DFT results

- Fe3CoNi (No. 63): PBEsol+DMFT largest persistent d-electron local moment in the paramagnet 2.013 μ_B, maximum equal-time d-shell moment 2.456 μ_B
- Ta2MoZn (No. 123): r2SCAN+SOC N(E) within ~0.2 eV of EF 0.349 states/eV per atom
- BaGa2Te4 (No. 66), same cell size and shape as SrGa2Te4: DFT-HSE06 calculated minimum vertical band gap 1.307 eV
- AgHg2GaTe4 (No. 121): PET-OMAD-S+D3(BJ) (machine-learned potential) ΔHf -0.1 eV/atom
- ordered Mg0.25Cd0.5Zn0.25Te (No. 25): DFT (LDA) (remark: doubtful: it includes the strain energy of another functional's geometry) ΔHf -0.5 eV/atom
- ordered W0.5Mo0.5Al (No. 6): DFT (LDA) (remark: doubtful) mean carrier speed at the Fermi energy 4.846 10⁵ m/s
- AuCuF6 (R-3), +1.5% shear strain between [0001] and [11-20]: HISS calculated minimum vertical band gap 1.180 eV, strain energy 0.024 meV/atom, shearing stress 0.148 GPa
- Hg3BiClI2 (No. 6): PET-MAD-S 1.6 (machine-learned potential) ΔHf -0.4 eV/atom
- TaVPd10 (No. 12), same cell size and shape as HfTaPd10: DFT-r2SCAN lowest zone-centre optic mode frequency (negative when imaginary) 64.50 cm⁻¹
- Cs2AgBiBr6 (Fm-3m), +1% biaxial strain in the (001) plane: PET-OMat-S (machine-learned potential) volume 38 A^3/atom
- VAg3Au (No. 63): DFT-r2SCAN (remark: not the ground state; doubtful) calculated band gap 0.0 eV
- aluminum arsenide (AlAs), under biaxial strain of +2% in the (111) plane, other dimensions fixed: DFT-r2SCAN mean NN distance 2.475 Å, smallest first-neighbour distance of arsenic 2.475 Å, largest As–ligand distance in the first coordination shell 2.497 Å
- Zr2PbGeS6Se2 (No. 8), biaxial ε∥ = +1%, (100) plane: GLLB-SC calculated band gap 1.2 eV
- Hf2ZrInC (P4/mmm): DFT-HSE06 lowest zone-centre optic mode frequency (negative when imaginary) 121.8 cm⁻¹
- scheelite-type calcium tungstate, under biaxial strain of +1.5% in the (001) plane, other dimensions fixed: DFT-PBEsol (remark: without LO-TO splitting) highest-frequency Γ mode without LO–TO splitting 900 cm⁻¹; vs expt.: unstrained CaWO4 (I41/a): highest zone-centre phonon 911 cm⁻¹ (room-temperature Raman scattering)
- ordered Ge0.2Si0.8 (No. 119), under 1 GPa pressure: PET-OMAD-S (machine-learned potential) (remark: without LO-TO splitting) highest-frequency Γ mode without LO–TO splitting 495 cm⁻¹
- ordered Na0.5Li0.5BeSb (No. 164): DFT-PBEsol ε(0) 16
- MgCd2Se3 (No. 36): HISS calculated band gap 2.7 eV
- Be3Cd3S5Se (P3m1): DFT-PBEsol harmonic mean of the directional hole effective masses 0.566 mₑ, G_VRH 25.82 GPa, aggregate Young's modulus Y (VRH) 68.84 GPa, C11 95.10 GPa, C12 45.88 GPa
- NbIrCo2 (No. 123), biaxial ε∥ = +1.6%, (110) plane: r2SCAN+rVV10 volume 13 A^3/atom
- ordered Hf0.5Ti0.5Al (No. 123): DFT (LDA) lowest zone-centre optic mode frequency (negative when imaginary) 212.3 cm⁻¹
- ZrWSn2Se3S5 (No. 1): DFT-r2SCAN ρ_calc 5.046 g/cm³, mean NN distance 2.495 Å, lattice constant a 7.230 Å, unit-cell parameter b 7.432 Å, unit-cell edge length c 7.493 Å, average distance between S and its 3 nearest neighbours 2.552 Å
- Sr2PdPtSb2 (No. 7): r2SCAN+D3(BJ)-ATM ΔHf -1.1 eV/atom
- ordered SnS0.25Se0.5Te0.25 (No. 65): DFT-r2SCAN volume 28 A^3/atom
- chalcopyrite-type CuPN2: DFT-r2SCAN lowest zone-centre optic mode frequency (negative when imaginary) 121.0 cm⁻¹, lattice thermal conductivity at 300 K, averaged over x, y and z 16.21 W/m-K, in-plane (⊥ c) lattice thermal conductivity at 300 K 14.85 W/m-K, lattice thermal conductivity κL along c at 300 K 18.95 W/m-K, Tr(κL)/3 at 300 K with zero isotopic mass variance 16.28 W/m-K
- ordered Ga0.25Al0.75N (No. 12), biaxial ε∥ = -0.5%, (001) plane: DFT-PBEsol strain energy 0.834 meV/atom, half-trace of the in-plane stress tensor (compression negative) -2.783 GPa
- Heusler Co2MnGa: DFT-HSE06 N(E) within ~0.2 eV of EF 0.277 states/eV per atom, spin polarization around the Fermi energy -10.56 %, maximum local spin moment 3.998 μ_B; vs expt.: ordered moment 3 μB (L21, for Mn)
- TaB2 (Pmmn), on the lattice of WB2: TM calculated band gap 0.0 eV; vs expt.: unstrained TaB2 (P6/mmm): band gap 0 eV (metallic, no gap)
- InSbSe3 (Cmc21), +3% uniaxial strain along [100], other dimensions held: HSE06+D3(BJ) calculated band gap 0.6 eV; vs expt.: unstrained InSbSe3 (α, orthorhombic): band gap 1.1 eV
- MnZn2CoSe4 (No. 111): MACE-MPA-0 (machine-learned potential) (remark: doubtful: it relaxed to a cell whose proportions differ from the given one's by over 8%) lowest zone-centre optic mode frequency (negative when imaginary) 55.69 cm⁻¹
- Ca3STe2 (No. 139): DD-r2SCANH calculated band gap 2.9 eV
- InScGe2O7 (C2): DFT (LDA) calculated band gap 2.9 eV